PBEsol run on ordered GaP0.6As0.4 [Cm], at 3 GPa finished: lowest optical phonon frequency at Γ (imaginary shown as negative) = 67.68 1/cm, average high-frequency dielectric constant = 11.35, mean long-wavelength refractive index = 3.369
PBEsol run on LiRh2NiC [P4/mmm] finished: lowest optical phonon frequency at Γ (imaginary shown as negative) = 11.77 1/cm
PET-MAD-S 1.6+D3(BJ) (machine-learned potential) run on chalcopyrite CdSb2Sn, under biaxial strain of -2.4% in the (100) plane finished: lowest optical phonon frequency at Γ (imaginary shown as negative) = 35.65 1/cm
r2SCAN+D3(BJ)-ATM run on tausonite (O3SrTi), shear strain of +3.38% between the [110] and [001] directions finished: lowest optical phonon frequency at Γ (imaginary shown as negative) = -96.77 1/cm, average high-frequency dielectric constant = 5.639, mean long-wavelength refractive index = 2.375 [measured: unstrained O3SrTi (Pm-3m): electronic permittivity 5.8 (powder, infrared reflectivity fit), refractive index 2.49 (average index, visible)]
PBEsol run on MgNb2Ni3 [P4/mmm], under biaxial strain of +1.6% in the (001) plane finished: lowest optical phonon frequency at Γ (imaginary shown as negative) = 95.47 1/cm
rVV10 run on Sc2As2STe5 [R3m] finished: lowest optical phonon frequency at Γ (imaginary shown as negative) = 21.88 1/cm
SevenNet-l3i5 (machine-learned potential) run on Mg3HgS4 [Cmmm], +5.4% shear strain between [100] and [010] finished: lowest optical phonon frequency at Γ (imaginary shown as negative) = 56.82 1/cm
r2SCAN run on BaIrO6Si [P312], uniaxial strain ∥ [11-20]: +2%, transverse dimensions constant finished: lowest optical phonon frequency at Γ (imaginary shown as negative) = 84.96 1/cm
MACE-MPA-0 (machine-learned potential) run on Hg6S3Se2Te [P3m1], on the lattice of Cd6S3Se2Te finished: lowest optical phonon frequency at Γ (imaginary shown as negative) = 14.56 1/cm
Stillinger-Weber (force field) run on ordered Cd0.2Zn0.8Se0.4Te0.6 [R3m] finished: lowest optical phonon frequency at Γ (imaginary shown as negative) = 37.34 1/cm
B3LYP run on KTlH2Cl4 [I422] finished: lowest optical phonon frequency at Γ (imaginary shown as negative) = -33.91 1/cm
PET-OMat-S (machine-learned potential) run on Cd2HgS3 [P63mc] finished: lowest optical phonon frequency at Γ (imaginary shown as negative) = 20.09 1/cm